Calculated properties

Within r²SCAN, MoZr2N3 [P2_1/m, No. 11] is found to have a formation energy of -1.4 eV/atom.
A V_Ir× center (site 1 of 3) in Y2MnIr4Si3 [P-4m2, No. 115] (simulation box of 30 atoms) was studied in BEEF-vdW (remark: not the ground state), where its density of states within about 0.4 eV of the Fermi level equals 0.617 states/eV per atom, its spin polarisation near the Fermi level equals -5.26 %, its net spin moment of the cell equals 9.634 μB and its largest spin moment on one atom equals 3.263 μB.
Within MACE-MPA-0 (machine-learned potential), NaRuO3 [C2/m, No. 12] (remark: doubtful: it relaxed to a cell whose proportions differ from the given one's by over 8%) is found to have a formation energy of -1.3 eV/atom.
The (100) surface of MgZn2Al2 [I4/mmm, No. 139] (7.7-Å-thick slab) was studied in HSEsol (remark: doubtful: it includes the strain energy of another functional's geometry), where its surface energy equals 1.1 J/m2.
The (110) surface of CaY2Ru [P4/mmm, No. 123] (7.2-Å-thick slab) was studied in r²SCAN+rVV10, where its work function equals 3.2 eV.
Measurements on SnSSe (alloy, P-3m1) find a band gap of 1.59 eV (nanostructure, diffuse reflectance). Within N12, a Br_S center in SnSSe [F-43m, No. 216] (1 out of 16) is found to have a calculated widest gap near the Fermi level of 0.699 eV and a calculated gap between filled and empty levels of 0.000 eV.
Within r²SCAN+rVV10, a V_Rb× center in RbFeSe2 [C2/c, No. 15] (simulation box of 32 atoms) (remark: doubtful: the moment doesn't fit the electron count, so bands are partly filled on this k-mesh) is found to have a net spin moment of the cell of 0.545 μB and a largest spin moment on one atom of 3.411 μB.
Within r²SCAN, half-Heusler ZrNiGe is found to have a volume of 17 Å³/atom.
Within LDA, a Pb_Mg center in MgLa2InN [P4/mmm, No. 123] (1 out of 6) is found to have a density of states within about 0.4 eV of the Fermi level of 0.445 states/eV per atom.
A Ga_Al center in ScNiAl [P31m, No. 157] (1 out of 9) was studied in r²SCAN (remark: doubtful: the cell's symmetry or starting geometry may have kept it from a lower structure), where its lattice constant a equals 6.873 Å, its lattice constant c equals 3.442 Å and its mean distance from the doped site to its 12 nearest neighbours equals 2.830 Å.
In the lab, KTaO3 (perovskite) shows a band gap of 3.5 eV (indirect). KTaO3 [C2/m] was studied in RS-DDH, where its calculated widest gap near the Fermi level equals 6.045 eV and its calculated gap between filled and empty levels equals 6.045 eV.
A Co_Cr center in CrAu6In [P4/mmm, No. 123] (1 out of 4) was studied in r²SCAN (remark: not the ground state), where its lattice constant a equals 4.180 Å, its lattice constant c equals 8.087 Å, its mean distance from the doped site to its 12 nearest neighbours equals 2.874 Å and its change in volume per atom equals -0.514 %.
Within r²SCAN, Co3Pt3Ni [R3m] is found to have a net magnetic moment of 1.1 μB/atom.
Within r²SCAN, the (0001) surface of YbAl2Ge2 [P-3m1] (20.2 Å film) is found to have a work function of 4.1 eV.
Within PBEsol, a Sn_Sb center (site 1 of 4) in ordered AlP0.125As0.375Sb0.5 [R3m, No. 160] (Sn doping level: 8.33%) (remark: doubtful) is found to have a net spin moment of the cell of 0.137 μB and a largest spin moment on one atom of 0.021 μB.
The (111) surface of Pd6BBi2 [Fm-3m, No. 225] (9.6-Å-thick slab) was studied in PBEsol, where its calculated band gap equals 0.0 eV.